DFT results

ordered GaP0.25As0.25Sb0.5 (space group R3m, #160) (at 3 GPa) was studied in r2SCAN meta-GGA, where its lattice constant a equals 4.077 Å, its lattice constant c equals 40.09 Å, its density equals 5.425 g/cm³, its mean distance to the nearest neighbour equals 2.440 Å, its shortest distance from Sb to its first shell of neighbours equals 2.548 Å and its longest distance from Sb to its first shell of neighbours equals 2.614 Å.
Within GGA-PBEsol, Sc6AsPS4 (space group C2/m, #12) is found to have a lowest optical phonon at the zone centre (negative if imaginary) of 132.7 cm⁻¹.
HfCuRhIn (space group F-43m) was studied in SevenNet-0 (machine-learned potential), where its volume equals 17 Å³ per atom.
B3P2Bi (space group P3m1) (on the lattice of B3P2Sb) was studied in r2SCAN meta-GGA, where its density of states within about 0.4 eV of the Fermi level equals 0.075 states/eV per atom.
ordered Ga0.5Al0.5As0.5Sb0.5 (space group P3m1, #156) (at 2 GPa) was studied in GGA-PBEsol, where its lowest optical phonon at the zone centre (negative if imaginary) equals 42.49 cm⁻¹, its mean lattice thermal conductivity at 300 K equals 24.17 W/(m K), its lattice thermal conductivity across the c axis at 300 K equals 26.55 W/(m K), its lattice thermal conductivity along the c axis at 300 K equals 19.41 W/(m K) and its mean lattice thermal conductivity at 300 K with a single isotope of each element equals 24.62 W/(m K).
Within r2SCAN meta-GGA, ordered Mg0.75Zn0.25S (space group P-43m, #215) is found to have a lowest optical phonon at the zone centre (negative if imaginary) of 110.0 cm⁻¹, a mean electronic relative permittivity of 4.130, a long-wavelength refractive index (mean over directions) of 2.032 and a birefringence (extraordinary less ordinary index) of 0.000.
InB4NAs4 (space group R3m) (+2.4% biaxial strain in the (10-10) plane, other dimensions held) was studied in r2SCAN meta-GGA (remark: without LO-TO splitting), where its highest zone-center phonon frequency equals 895 cm⁻¹.
delafossite AgAlO2 (space group R-3m, #166) (at 3 GPa) was studied in HSE12, where its computed smallest direct gap equals 4.559 eV.
Within PBE0, Ag2Cu2TiSe4 (space group I-42m, #121) (on the lattice of Ag2Cu2TiS4) is found to have a computed smallest direct gap of 3.144 eV.
BaSc2Y (space group P4/mmm, #123) was studied in HSE06 hybrid DFT (remark: without LO-TO splitting), where its highest zone-center phonon frequency equals 177 cm⁻¹.
Within r2SCAN+rVV10, AlB4N5 (space group R3m) (+0.5% biaxial strain in the (0001) plane) is found to have a computed band gap of 3.5 eV.
Within MS-PBEl, NbPtGa (space group F-43m, #216) (-1% uniaxial strain along [001]) is found to have an energy relative to the unstrained cell of 0.674 meV/atom and a uniaxial stress, positive in tension of -1.224 GPa.
Ca2SnTe3 (space group Immm) was studied in HSE06 hybrid DFT, where its computed band gap equals 1.5 eV.
YAlO3 (space group Imma) (-1% uniaxial strain along [100]) was studied in GGA-PBEsol, where its lowest optical phonon at the zone centre (negative if imaginary) equals 115.6 cm⁻¹, its mean electronic relative permittivity equals 4.266 and its long-wavelength refractive index (mean over directions) equals 2.065. In experiments on unstrained YAlO3 (Pnma), the refractive index is 1.95. In experiments on unstrained YAlO3 (orthorhombic distorted perovskite (Pbnm), Pnma), the electronic permittivity is 3.7 (single crystal, along c, 300 K, spectroscopic ellipsometry).
MgGeO3 ilmenite was studied in r2SCAN+D3(BJ)-ATM, where its static dielectric constant equals 10. In the lab, MgGeO3 (Pbca) shows a static permittivity of 6.8 (polycrystal, microwave dielectric measurement).
ordered MgS0.5Se0.25Te0.25 (space group Amm2, #38) was studied in TASK, where its mean electron effective mass equals 0.35 electron masses.
Within GFN1-xTB (tight binding), Be3ZnSeTe3 (space group Pm) (-1% biaxial strain in the (100) plane) (remark: without LO-TO splitting) is found to have a highest zone-center phonon frequency of 668 cm⁻¹.
Within r2SCAN meta-GGA, ordered Ba0.5Sr0.5GaAl (space group P4mm, #99) is found to have a resistivity at 300 K of 37 μΩ cm.
Within SOGGA, CaNiC (space group P42/mmc) is found to have a volume of 15 Å³ per atom.
h-BN (space group P63/mmc) (+1.5% shear strain between [11-20] and [1-100]) was studied in HSE06 hybrid DFT, where its computed smallest direct gap equals 5.994 eV. Measurements on BN (hexagonal (layered), P63/mmc) find a smallest direct gap of 6.42 eV (film, 300 K, photocurrent excitation spectroscopy).
Within HSE06 hybrid DFT, CaPtSn2Si (space group I4mm, #107) is found to have a volume of 23 Å³ per atom.
PdInSn (space group F-43m, #216) was studied in PET-OMAD-S (machine-learned potential) (remark: without LO-TO splitting), where its highest zone-center phonon frequency equals 148 cm⁻¹.
AuIn (space group P63/mmc, #194) was studied in r2SCAN meta-GGA, where its density of states within about 0.2 eV of the Fermi level equals 0.399 states/eV per atom and its mean Fermi velocity equals 10.64 10⁵ m/s.
FeIn (space group P6/mmm) was studied in HSE06 hybrid DFT, where its lowest optical phonon at the zone centre (negative if imaginary) equals 29.26 cm⁻¹.
Within sX-LDA, ordered SnS1.75Se0.25 (space group R3m, #160) (at 6 GPa) is found to have a computed smallest direct gap of 1.222 eV.
Within AM05, Mn2NiPt9 (space group P-3m1, #164) is found to have a net magnetic moment of 0.8 μB per atom.
Ca6SnSe2S6 (space group Fm-3m, #225) was studied in TPSS, where its hole mass (harmonic mean over directions) equals 0.538 m_e.
Within PBE0, CoC2N2S2 (space group C2/m, #12) (at 1.5 GPa) (remark: doubtful: the run may have ended in a false, metastable or unconverged electronic or spin state) is found to have a computed band gap of 2.3 eV. As measured, CoC2N2S2 (C2/m) at ambient pressure has a band gap of 3.2 eV (powder, diffuse reflectance).
Hf2NbAs (space group P4/mmm) was studied in SCAN+rVV10, where its density of states within about 0.2 eV of the Fermi level equals 0.554 states/eV per atom and its mean Fermi velocity equals 4.348 10⁵ m/s.
Within GGA-PBEsol, LaGa2Al4 (space group Cmmm) is found to have a formation energy of -0.3 eV per atom.
Within HSE06+BSE, Al2Si2O7 (space group C2/m, #12) is found to have a binding energy of the lowest direct exciton of 0.734 eV, an energy of the lowest bright exciton of 6.631 eV and a refractive index at 589 nm with excitons of 1.720. When Al2Si2O7 (high-pressure phase) is measured, the refractive index is 1.757 (at 589 nm, mean index, synthesised above about 100 kbar, possible OH content).
InGa3Al2Sb6 (space group P3m1, #156) was studied in PET-OMat-S (machine-learned potential), where its formation energy equals -0.1 eV per atom.